DFT results

| Compound | Symmetry | Case | Theory | Computed bandgap energy [eV] | observed |
|---|---|---|---|---|---|
| triclinic WMoSe2S2 | P1 | - | r2SCAN50 | 3.29 | WMoSe2S2 (alloy, P63/mmc): optical gap = 1.74 eV (nanostructure, UV-Vis absorbance) |
| cubic HfTi3CN3 | Pm-3m | - | r2SCAN+rVV10 | 0.00 | - |
| anatase-type TaNO | - | biaxial ε∥ = -4.5%, (001) plane | DFT (LDA) | 1.95 | unstrained TaNO (P21/c): band gap = 2.4 eV (powder, diffuse reflectance) |
| rhombohedral InAlPAs | R3m | - | DD-PBE0 | 1.75 | - |